Calculated properties

CdO (Fm-3m), (110) surface, 5.0 Å film by PET-OMAD-S (machine-learned potential) -> surface energy γ 1.39 J m-2 [measured: CdO (Fm-3m): mean surface energy 0.5 J/m² (rough surface enthalpy from heat of dissolution of powder, heat of solution calorimetry)]
Al2NbRu4Ti (R-3m), substitutional Sn impurity at the Al site, 1 of 8 replaced by r2SCAN meta-GGA -> ΔE_sub 0.85 eV
rock-salt lead sulfide(001) slab, 11.8 Å thick by GGA-PBE (remark: doubtful: it includes the strain energy of another functional's geometry) -> surface energy γ 0.15 J m-2
half-Heusler TiCoSb (F-43m), (110) surface, 8.3 Å film by r2SCAN meta-GGA -> EA 4.08 eV
CNNbZr (P3m1) by PET-OMAD-S (machine-learned potential) -> V/N 11.4 Å^3/atom
Bi2GeTe4 (R-3m), two-dimensional structure, 1-layer-thick film by r2SCAN+rVV10 -> EA 4.18 eV
HfMo2Se8W (Pmm2) by rev-vdW-DF2 -> density of states within about 0.4 eV of the Fermi energy 0.328 states/eV per atom, mixing energy relative to WMo3Se8 and WHf3Se8 in the Pmm2 structure 38.44 meV per atom
titanium monosilicide, (001)-oriented film, about 10 Å thick, with carbon in place of the outermost silicon by DFT-LDA -> density of states within about 0.2 eV of the Fermi energy 0.759 states/eV per atom
GaS (R3m), sheet, 1 layer by PBE+D3(BJ) -> EA 3.70 eV
OsRuB4 (Pmm2), (110) surface, 12.2 Å film by r2SCAN meta-GGA -> surface energy γ 2.16 J m-2
Al6NbTi (C2/m) by PET-OMAD-S (machine-learned potential) (remark: without LO-TO splitting) -> highest-frequency Γ mode without LO–TO splitting 336 1/cm
N4Si2Sn(010) slab (P2_1/m), 6.1 Å thick by r2SCAN meta-GGA -> ionization potential (IP) 6.06 eV
AlGa6O12Sc (P1), neutral O vacancy (site 3 of 12), pure-element reservoirs, 40-atom supercell by GGA-PBE -> defect formation energy 3.78 eV
chromium(III) oxychloride (Pmmn), two-dimensional structure, number of layers: 3 by r2SCAN meta-GGA -> EA 4.94 eV
Ta5NbC6 (P2/m), Mo substituting for Ta (site 3 of 3), 1 in 10 by PET-OMAD-S (machine-learned potential) -> ΔE_sub 1.60 eV
ZnTe (F-43m), Se substituting for Te, 1 in 16 by AM05 (remark: doubtful: it includes the strain energy of another functional's geometry) -> ΔE_sub -0.51 eV
Cd3SSe2(10-10) slab (P-3m1), 3.4 Å thick by GGA-PBEsol (remark: doubtful: the gap is so narrow that the bands may be crossed or inverted) -> calculated lowest direct band-gap energy E_dir 0.175 eV
AlGaN2 (P3m1), substitutional Pb impurity at the Ga site, 1 of 9 replaced by RPBE -> total spin magnetic moment of the cell 0.926 μB, largest local spin magnetic moment μ_spin 0.225 μB
AlCMo2 MAX phase, neutral interstitial N, supercell of 32 atoms by revTPSS -> density of states within about 0.4 eV of the Fermi energy 0.543 states/eV per atom
CrReO4 (P-43m), N substituting for O, 12.5% N by r2SCAN+rVV10 -> total spin magnetic moment of the cell 9 μB, largest local spin magnetic moment μ_spin 3.161 μB
aluminum antimonide by DFT-LDA -> a 6.099 Å, crystal density 4.355 g/cm³, average distance from each atom to its closest neighbor 2.641 Å, average bond length from Al to its 4 closest atoms 2.641 Å [measured: a = 6.1 Å (298 K), density 4.25 g/cm³ (zincblende)]
GaAlP2 (P3m1), Se substituting for P (next to 3 Al and 1 Ga), 5.56% Se by GGA-PBEsol -> a 3.865 Å, cell length c 6.341 Å, mean dopant-site bond length (CN = 4) 2.522 Å, change in average atomic volume 1.026 %
tetragonal tungsten disilicide, substitutional vanadium impurity at the W site, 1-in-9 doping, with +2% equibiaxial strain parallel to (001) by GGA-PBEsol -> ΔE_sub -0.23 eV
barium metatantalate(100) slab (Pbam), 12.2 Å thick by HSE06@PBE -> calculated band gap 4.56 eV [measured: bulk BaTa2O6 (orthorhombic): band gap 4.1 eV]
chalcopyrite MgSiN2 (I-42d), neutral N vacancy, 32-atom cell by GGA-PBEsol -> calculated largest eigenvalue gap in the neighborhood of the Fermi level 1.900 eV, calculated occupied-unoccupied gap 0.000 eV [measured: undoped MgSiN2 (Pna21): band gap 5.6 eV (X-ray emission and absorption)]
AlRu2Ta (P4/mmm) by GGA-PBE -> E_f -0.66 eV per atom
boron thiophosphate (I222), substitutional Ge impurity at the P site, 16.7% Ge doping, +2.4% biaxial strain in the (001) plane by HSEsol -> calculated largest eigenvalue gap in the neighborhood of the Fermi level 2.707 eV, calculated occupied-unoccupied gap 0.000 eV [measured: undoped BPS4 (alloy, Ibam): band gap 3.3 eV (UV-vis-NIR spectroscopy)]
anti-NiAs-type niobium nitride(10-10) slab, 10.2 Å thick by GGA-PBEsol -> surface energy γ 2.59 J m-2
titanium orthosilicate (C2), substitutional Hf impurity at the Ti site, 1 of 6 replaced by SevenNet-0 (machine-learned potential) -> ΔE_sub -0.68 eV
MoOSe (P2_13) by GGA-PBEsol -> V/N 14.3 Å^3/atom
CdPbTe2 (R-3m), substitutional Fe impurity at the Pb site, 1 of 7 replaced by SevenNet-l3i5 (machine-learned potential) -> ΔE_sub 1.85 eV
Li2Sn5 (P4/mbm), In substituting for Li, 1 in 8 by PET-MAD-S 1.6 (machine-learned potential) -> ΔE_sub 1.20 eV